{"compound": "PtAg", "space_group": "P63/mmc", "method": "PBEsol", "density of states within about 0.2 eV of the Fermi energy [states/eV per atom]": 0.394, "mean carrier speed at the Fermi energy [10⁵ m/s]": 8.482, "arithmetic mean of the Voigt and Reuss shear moduli [GPa]": 63.82, "Young's modulus E in the Hill approximation [GPa]": 172.9, "stiffness matrix element C11 [GPa]": 344.6, "stiffness matrix element C12 [GPa]": 155.0}
{"compound": "AuIn", "space_group": "Cmmm", "method": "PBE+D3", "V/N [Å³ per atom]": 21}
{"compound": "Li2TaVO6", "space_group": "P4/m", "method": "GW (G0W0@PBE)", "computed direct band gap [eV]": 1.839}
{"compound": "B-phase vanadium dioxide", "system": "-1% biaxial strain parallel to (100)", "method": "PBE", "longest O bond length in the first coordination shell [Å]": 2.127, "(100) out-of-plane strain [%]": 1.088}
{"compound": "CaNi2As2", "space_group": "I4/mmm", "method": "PBE", "ΔE_f [eV atom⁻¹]": -0.7}
{"compound": "BaPbHf2O6", "space_group": "Pmm2", "method": "r2SCAN", "remark": "doubtful: it includes the strain energy of another functional's geometry", "ΔE_f [eV atom⁻¹]": -3.2}
{"compound": "tetragonal barium titanate", "space_group": "P4mm", "experimental value": "volume = 12.81 Å³/atom (298 K, diffraction)", "method": "PET-MAD-S 1.6 (machine-learned potential)", "V/N [Å³ per atom]": 13}
{"compound": "V2S2SeTe", "space_group": "P3m1", "method": "vdW-DF-cx", "remark": "doubtful: it includes the strain energy of another functional's geometry", "ΔE_f [eV atom⁻¹]": -0.8}
{"compound": "BiSbAs2O10", "space_group": "P-1", "system": "-1% biaxial strain parallel to (100)", "method": "PBE", "m_h* (harmonic average over directions) [m_0]": 2.424, "E(ε) − E(0) [meV per atom]": 1.495, "mean in-plane stress σ_∥ (positive = tensile) [GPa]": -1.322}
{"compound": "TaNbN", "space_group": "P4/nmm", "system": "ε_biax = +2% in the (110) plane, all other strains zero", "method": "PBE", "density of states within about 0.2 eV of the Fermi energy [states/eV per atom]": 0.603}
{"compound": "RuCo4Ni2", "space_group": "Cm", "system": "-1.6% biaxial strain parallel to (010)", "method": "PBEsol", "density of states within about 0.2 eV of the Fermi energy [states/eV per atom]": 1.346, "spin polarisation of the electronic states near the Fermi level [%]": -25.17, "largest on-site spin moment [μB]": 1.499, "mean in-plane stress σ_∥ (positive = tensile) [GPa]": -7.268}
{"compound": "Y2Ta2O9", "space_group": "C2/m", "method": "vdW-DF2", "ΔE_f [eV atom⁻¹]": -3.2}
{"compound": "ilmenite zinc metastannate", "experimental value": "a = 5.284, c = 14.091 Å (powder, X-ray diffraction)", "method": "LDA", "density ρ [g cm⁻³]": 6.938, "avg. NN distance r_NN [Å]": 2.011, "lattice parameter a [Å]": 5.269, "c [Å]": 13.86, "mean distance d_avg of the 6 nearest atoms from the Zn site [Å]": 2.128}
{"compound": "Ni6GaBi", "space_group": "Pmm2", "method": "PBE", "V/N [Å³ per atom]": 13}
{"compound": "PbGeSSe", "space_group": "Pmm2", "method": "PBE", "V/N [Å³ per atom]": 27}
{"compound": "WNbS4", "space_group": "P-6m2", "method": "PBE+D3(BJ)", "density ρ [g cm⁻³]": 6.225, "avg. NN distance r_NN [Å]": 2.435, "lattice parameter a [Å]": 3.225, "c [Å]": 12.00, "mean distance d_avg of the 6 nearest atoms from the Nb site [Å]": 2.448}
{"compound": "Mg3ZnO4", "space_group": "Cmmm", "system": "-2% biaxial strain parallel to (001)", "method": "PBEsol", "V/N [Å³ per atom]": 9}
{"compound": "RuCoPtIr", "space_group": "P4mm", "method": "SevenNet-0 (machine-learned potential)", "remark": "without LO-TO splitting", "maximum zone-center phonon frequency (no LO-TO splitting) [cm-1]": 294}
{"compound": "AlB7N8", "space_group": "Cm", "system": "pressurized to 2 GPa", "method": "GLLB-SC", "remark": "doubtful", "m_h* (harmonic average over directions) [m_0]": 1.177}
{"compound": "NiO", "space_group": "P4/nmm", "method": "r2SCAN+rVV10", "density of states within about 0.2 eV of the Fermi energy [states/eV per atom]": 0.615}
{"compound": "LiPdGa2", "space_group": "Fm-3m", "system": "+2.4% biaxial strain in the (001) plane, other dimensions held", "method": "PET-MAD-S 1.6 (machine-learned potential)", "E(ε) − E(0) [meV per atom]": 8.356, "mean in-plane stress σ_∥ (positive = tensile) [GPa]": 3.766}
{"compound": "Zr18Co5Sn4", "space_group": "Pm", "method": "PBE", "lattice parameter a [Å]": 7.966, "b-axis lattice constant [Å]": 3.394, "c [Å]": 21.03, "conventional unit cell angle β [deg]": 100.9}
{"compound": "indium monotelluride-II", "system": "-3% [001] uniaxial strain, lateral dimensions fixed", "method": "PW91", "density of states within about 0.2 eV of the Fermi energy [states/eV per atom]": 0.488, "mean carrier speed at the Fermi energy [10⁵ m/s]": 9.209}
{"compound": "MnFe2Pt9", "space_group": "P4/mmm", "method": "MS2", "density of states within about 0.4 eV of the Fermi energy [states/eV per atom]": 0.787, "spin polarisation of the electronic states near the Fermi level [%]": -8.59, "largest on-site spin moment [μB]": 3.999}